{"compound": "NaCl-type CsCl", "method": "HSE06 hybrid DFT", "calculated E_g^dir [eV]": 6.131, "lab value": "CsCl (Pm-3m): band gap = 8.3 eV"}
{"compound": "tetragonal ordered Sc0.75In0.25N", "space_group": "P4/mmm", "system": "(110) face, 6.8 Å film", "method": "HSE06+D3(BJ)-ATM", "calculated E_g^dir [eV]": 1.996}
{"compound": "ZrGeTe4", "space_group": "Cmc21", "system": "(110) surface, 7.7 Å film", "method": "HSE06@PBE", "calculated E_g^dir [eV]": 0.999}
{"compound": "rhombohedral WSSe", "space_group": "R3m", "system": "nanosheet, 1 layer", "method": "r2SCAN meta-GGA", "calculated E_g^dir [eV]": 1.936, "lab value": "WSSe (alloy, P63/mmc): optical gap = 1.77 eV (1 layer, micro-photoluminescence peak)"}
{"compound": "monoclinic SnZrS4", "space_group": "P2/m", "system": "nanosheet, 1 layer", "method": "HSE06 hybrid DFT", "calculated E_g^dir [eV]": 1.797}
{"compound": "In3AlP4", "space_group": "Cm", "system": "(010) surface, 4.1 Å film", "method": "revPBE", "calculated E_g^dir [eV]": 2.214, "lab value": "In3AlP4 (alloy, P63mc): band gap = 2.05 eV (nanostructure, 300 K, cathodoluminescence)"}
{"compound": "HfZrS4", "space_group": "P21/m", "system": "(010) surface, 7.5 Å film", "method": "DFT (PBE)", "calculated E_g^dir [eV]": 1.300}
{"compound": "trigonal ordered ZnSe0.5Te0.5", "space_group": "P3m1", "method": "HSE06@PBE", "calculated E_g^dir [eV]": 1.470, "lab value": "ZnSe0.5Te0.5 (alloy, F-43m): band gap = 2.12 eV"}
{"compound": "monoclinic ordered Cd0.5Zn0.5Se", "space_group": "Cm", "system": "(010) face, 6.2 Å film", "method": "HSE06 hybrid DFT", "calculated E_g^dir [eV]": 2.923, "lab value": "bulk Cd0.5Zn0.5Se (alloy, F-43m): band gap = 2.1 eV (experimental value quoted from Adachi's 2009 compilation)"}
{"compound": "LuOF", "space_group": "R-3m", "system": "(0001) surface, 6.2 Å film", "method": "HSE06@PBE", "calculated E_g^dir [eV]": 6.432}
{"compound": "chalcopyrite SnBeP2", "system": "(110) face, 3.8 Å film", "method": "HSE06@PBE", "calculated E_g^dir [eV]": 2.144}
{"compound": "monoclinic GaTe", "system": "nanosheet, 1 layer", "method": "PBE+D3(BJ)", "calculated E_g^dir [eV]": 1.197, "lab value": "GaTe (C2/m): band gap = 1.67 eV (nanostructure, 4 layers, room-temperature photoluminescence peak)"}